Simulation summary

formula & space group & case & method & result & experiment \\
\hline
tetradymite (Bi$_{2}$Te$_{2}$S) & #166 & +3.38% shear, axes [1-100] and [0001] & GW (G0W0@HSE06) & theoretical minimum direct energy gap 0.815 eV & unstrained Bi2Te2S (R-3m): band gap 0.22 eV (polycrystal, from the Seebeck coefficient against temperature) \\
PdSnS4 & C2/m & - & optB86b-vdW & average volume per atom 20.5 Å3/atom & - \\
B1 AgCl & - & [111] axis strained uniaxially by -0.8% & r2SCAN & static k value 10.9 & unstrained AgCl (Fm-3m): static permittivity 11.15 (298 K) \\
NiCuAl & Imm2 & - & optPBE-vdW & formation enthalpy -0.34 eV atom⁻¹ & - \\
SiGe$_{3}$C$_{4}$ & #6 & - & r2SCAN & mass density 4.011 g/cm3; mean distance to the closest neighbouring atom 1.730 Å; lattice parameter a 6.632 Å; unit-cell parameter b 2.767 Å; unit cell dimension c 6.694 Å; β (conventional cell) 97.78 deg & - \\
Pb$_{2}$CdSn$_{2}$S$_{5}$ & #166 & biaxial ε$_{∥}$ = -1.5%, (0001) plane & WC & average volume per atom 23.8 Å3/atom & - \\
Ba$_{4}$Mg & #87 & - & PBEsol & formation enthalpy -0.01 eV atom⁻¹ & - \\
Au2Ag3 & C2/m & - & SOGGA & electronic density of states near the Fermi level (within about 0.2 eV) 0.259 states/eV per atom & - \\